Simulation summary

Formula	Space group	Case	Theory	Remark	Theoretical minimum direct energy gap [eV]	measured
Li2MgS4Sn	I-4	in the unit cell of Li2MgGeS4	HSE06	-	3.781	-
In2SSe2	R3m	in the unit cell of Sb2SSe2	HSE06+D3(BJ)	-	1.314	-
BeS2Se2Zn3	R3m	-	evGW@r2SCAN	-	3.638	-
ordered GeSe0.25Te0.75	Pm	at 2 GPa	HSE06	-	0.549	-
C4H6Cl10Ge4	P-1	-	rVV10	-	3.444	-
Ca2Si3O8	C2/m	-	r2SCAN	-	5.447	-
Cd3SSe2	P3m1	-	LDA	-	0.368	-
LiNbO3-type ZnTiO3	R3c	-	PBEsol	-	2.917	ZnTiO3 (R-3): band gap = 3.06 eV
BrO6SrTl	P312	-	DD-r2SCANH	-	3.594	-
BrFSn	C2/m	-	DD-PBE0	-	3.793	-
Ba3MoS6	C2/m	-	HSE06	-	0.741	-
NbO5Ta	Pm	at 5 GPa	BLYP	-	2.305	-
Ag2HgSSnTe3	Cm	-1.6% equibiaxial strain in (010)	PBEsol0	doubtful	0.924	-
ordered InP0.8Sb0.2	I-4m2	-	PBE0	-	1.300	-
C6H11Cl3O2	P21/c	at 4 GPa	DD-RSH-CAM	-	9.535	-
ordered Mg0.25Hg0.5Zn0.25Te	I-4	-	sX-LDA	-	1.176	-
indium monosulfide	Pnnm	[010]–[001] shear strain: +1.5%	HSE06	-	2.546	unstrained InS (orthorhombic, Pnnm): smallest direct gap = 2.58 eV (single crystal, 10 K, optical absorption)
zinc telluride	P63mc	-	r2SCAN	-	1.815	ZnTe (zinc blende, F-43m): band gap = 2.25 eV
AlLu3Te6	R-3	-	HSE06	-	1.724	-
C18H16Cl2N4O2S2	P-1	-	PBE0	-	4.415	-
C6H10Cl4N4Pt	P-1	-	HSE06+D3	-	4.002	-
AgNaO4PTl	I-4	in the unit cell of KNaTlPO4	DSH	-	5.418	-
lithium orthotantalate	Pmn21	at 5 GPa	HSE06	-	5.686	Li3TaO4 (alloy, Fm-3m) at ambient pressure: smallest direct gap = 4.95 eV (diffuse reflectance)
carbon dioxide	Pbcn	-	r2SCAN+D4	-	7.342	-